Computed values

With G₀W₀@r2SCAN, we obtain for Ag4CdP12 (space group P21/c) (start: r²SCAN) a minimum direct band gap Eg (G0W0 on r2SCAN) of 1.33 eV and an energy difference between the lowest direct and fundamental quasiparticle gaps (G₀W₀, r²SCAN starting point) of 0.15 eV. Calculations on K4Cu3O2(BO3) (space group Pmmn) (temperature: 300) with Boltzmann equation in r2SCAN+U yield an average phonon linewidth-to-frequency ratio at 300 K from the Boltzmann transport equation with r2SCAN+U of 8.33 %. With r2SCAN meta-GGA, we obtain for β-PrZnPO (space group R-3m) a lattice thermal conductivity κa at 300 K from r2SCAN BTE calculations of 11.51 W m⁻¹ K⁻¹, a κph(300 K) parallel to b from the Peierls–Boltzmann equation at the r²SCAN level of 11.51 W m⁻¹ K⁻¹, a lattice thermal conductivity along the c axis at 300 K (BTE, r2SCAN) of 6.37 W m⁻¹ K⁻¹, a mean free path above which phonons carry half of the heat at 300 K (Boltzmann transport, r²SCAN) of 84.8 nm, an isotopically pure average lattice thermal conductivity at 300 K (r2SCAN, BTE) of 10.00 W m⁻¹ K⁻¹ and a four-phonon contribution to the total scattering rate of heat-carrying phonons at 300 K (BTE, r2SCAN) of 6.0 %. With Boltzmann equation in r2SCAN+rVV10, we obtain for Bi2SeS2 (space group R3m) a r2SCAN BTE coherent share of κ_lat at 300 K of 8.99 %, a ratio of maximum to minimum directional lattice thermal conductivity at 300 K from the Boltzmann transport equation with the r2SCAN functional of 3.15, a minimum principal component of κph(300 K) from the BTE at the r²SCAN level of 0.91 W m⁻¹ K⁻¹, an average relative linewidth ⟨Γ/ω⟩ at 300 K from the r2SCAN phonon Boltzmann equation of 4.37 % and a mean κ_lat at T = 300 K obtained by solving the phonon Boltzmann equation with r2SCAN force constants of 2.22 W m⁻¹ K⁻¹. As measured, Bi2SeS2 (Pnma) has a thermal conductivity of 0.87 W/(m K) (polycrystal, 99% dense, 295 K, less the electrons' part, laser flash). With a thermal average over PBEsol's bands (fitted to HSE06's), we obtain for SiSeS (space group Pmmn) (carriers: electrons) an n-type conductivity effective mass from HSE06 bands of 0.369 mₑ. Calculations on Tl₃AsSe₃ (space group P2₁3, #198) with r2SCAN+rVV10 yield an E_form of -0.37 eV per atom. With r2SCAN+rVV10, we obtain for MgZnSe2 (space group Pmn21) a crystallographic density Dx of 4.25 g/cc, a formation energy with respect to competing phases of 25 meV atom⁻¹ and an E_coh of 3.35 eV per atom. Calculations on Ti₃Cu₂O (space group P4₁32, #213) with r2SCAN meta-GGA (remark: the magnetic order is undecided) yield a magnetization M of 0.00 μB/atom. With Boltzmann equation in PET-MAD, on a structure that the potential relaxed and DFT didn't, we obtain for MoGeAs (space group C2/m) (temperature: 300) (remark: without scattering by electrons; metallic, and in good metals electrons carry most of the heat; the lattice part leaves out scattering by electrons, so may be too high) a directionally averaged lattice contribution to the thermal conductivity at 300 K (MLFF + BTE) of 11.79 W m⁻¹ K⁻¹, a κL along the highest-κL direction (BTE, MLIP, 300 K) of 12.48 W m⁻¹ K⁻¹, a lattice thermal conductivity along the least conductive direction at 300 K (BTE, machine-learned potential) of 10.51 W m⁻¹ K⁻¹, a ratio of maximum to minimum directional lattice thermal conductivity at 300 K from the Boltzmann transport equation with a machine learning interatomic potential of 1.19, an average isotopically pure lattice thermal conductivity at 300 K (BTE, machine-learning potential) of 12.49 W m⁻¹ K⁻¹ and an a-axis lattice thermal conductivity at 300 K (BTE, machine-learned potential) of 11.84 W m⁻¹ K⁻¹. Calculations on Nb₂Be₁₇ (space group R3̄m, #166) (wavelength: 633, thickness: 10) with DFT (PBEsol) yield a smallest principal plasma frequency ħω_p of 4.22 eV, a middle principal plasma frequency normalised by the highest of 0.93, a reflectivity at 633 nm of 53 %, a −Re(ε)/Im(ε) at a wavelength of 633 nm of 0.00, a L* value of 76 and an a* (+ red, − green) of 0.00. Calculations on ZnTiMoO₆ (space group Pbcn, #60) with evGW0 from r2SCAN yield an Eg^dir (evGW₀) of 4.26 eV. Calculations on TiAgIn (space group F4̄3m, #216) with r2SCAN meta-GGA yield a crystallographic density Dx of 7.20 g/cc, a formation energy with respect to competing phases of 245 meV atom⁻¹ and an E_coh of 3.25 eV per atom.